When TaCo<sub>2</sub>Al<sub>5</sub> [No. 139] is calculated with PBEsol, the volume is 13.5 Å³ per atom.
We ran PET-MAD-S 1.6 (machine-learned potential) on Ti<sub>2</sub>GaAl<sub>3</sub> [No. 166] and found that its volume is 15.5 Å³ per atom.
We ran HSE06 on CBTS [No. 23] (at 4 GPa) and found that its volume is 22.0 Å³ per atom.
Experiment gives SnF2 (P212121) a volume of 18.11 Å³/atom (diffraction). We ran PBEsol on SnF2 [P4/nmm] and found that its volume is 14.6 Å³ per atom.
We ran SevenNet-l3i5 (machine-learned potential) on Fe3CoNi4 [P4/mmm] and found that its volume is 11.3 Å³ per atom.
We ran r2SCAN on GaAl<sub>2</sub>B<sub>2</sub>Sb<sub>5</sub> [No. 160] (at 2 GPa) and found that its volume is 24.1 Å³ per atom.
Experiment gives unstrained GaTe (C2/m) a volume of 29.94 Å³/atom (diffraction). We ran LDA on rock-salt gallium telluride (+1.5% uniaxial strain along [001]) and found that its volume is 23.9 Å³ per atom.
When FeNi3Si2 [P-6m2] is calculated with MACE-MPA-0 (machine-learned potential), the volume is 11.0 Å³ per atom.
We ran GFN1-xTB (tight binding) on Ga<sub>6</sub>NAs<sub>5</sub> [No. 156] and found that its volume is 22.1 Å³ per atom.
We ran PBEsol on ScRh<sub>2</sub>Ga [No. 63] and found that its volume is 15.2 Å³ per atom.
When CsInVCl<sub>6</sub> [No. 149] (spins parallel) is calculated with LDA, the volume is 29.7 Å³ per atom.
When Ta<sub>2</sub>Cu<sub>2</sub>C [No. 166] is calculated with BEEF-vdW, the volume is 14.0 Å³ per atom.